According to DFT (r2SCAN), the (20-21) surface of Ac3Mg3Ni2Zn [P-62m] (no spin) has a γ<sub>surf</sub> of 0.9 J/m².
According to DFT (r2SCAN), BaCa(CO<sub>3</sub>)<sub>2</sub> [P2<sub>1</sub>/m, #11] has an atomic volume of 13 Å³ per atom. Experiment gives BaCa(CO3)2 (P21/m) a volume of 13.32 Å³/atom (diffraction).
At the DFT (r2SCAN) level, Sc<sub>3</sub>Si<sub>5</sub> [P-62m, #189] shows an E<sub>f</sub> of -0.6 eV per atom. As measured, Sc3Si5 (AlB2 type, P6/mmm) has a formation enthalpy of -569 kJ/mol (298 K).
At the DFT (r2SCAN) level, Li2CdCl4 [Cmmm] shows a magnetic moment of 0.0 Bohr magnetons per atom.